DFT (r2SCAN) gives Zr3TiN4O2 (space group Amm2) a volume of 16.9 Å³/atom.

DFT (r2SCAN) gives HfAg2 (space group P4/nmm) (at 2.5 GPa) a volume of 18.5 Å³/atom.

DFT (LDA) predicts that Al2SiGeP2 (space group Cm) has a volume of 20.6 Å³/atom.

PET-OMat-S+D3(BJ) (machine-learned potential) gives Zn₂CdS₂Se (space group C222, #21) a volume of 20.0 Å³/atom.

PET-OMAD-S (machine-learned potential) gives Cu₂VTiGe₄ (space group P4mm, #99) a volume of 14.1 Å³/atom.

r²SCAN+D3(BJ) predicts that CS₁₄ (space group R3̄m, #166) (at 4.5 GPa) has a volume of 20.8 Å³/atom. Experimentally, CS14 (R-3m) at ambient pressure has a volume of 25.30 Å³/atom (diffraction).

r²SCAN+rVV10 predicts that rhombohedral FeLaO₃ ([0001] axis strained uniaxially by -1%) has a volume of 12.0 Å³/atom. Measurements on unstrained FeLaO3 (Pnma) find a volume of 12.10 Å³/atom (50 K, diffraction).

DFT (PBEsol) gives Tl₄HgCd₃Cl₄ (space group I4̄2m, #121) a volume of 27.8 Å³/atom.

DFT (PBEsol) gives BeCu2GeSe3S (space group Cm) a volume of 19.1 Å³/atom.

PET-OMAD-S (machine-learned potential) predicts that stannite-type HgCu₂SiTe₄ has a volume of 27.5 Å³/atom.

DFT (PBEsol) predicts that 4H-SiC (space group P63mc) (at 7.5 GPa) has a volume of 10.0 Å³/atom. Experimentally, SiC (24-layer polytype, R3m) at ambient pressure has a volume of 10.37 Å³/atom (diffraction).

DFT (PBEsol) gives GaCd₂LiS₄ (space group I4̄2m, #121) (under biaxial strain of -3% in the (001) plane) a volume of 21.7 Å³/atom.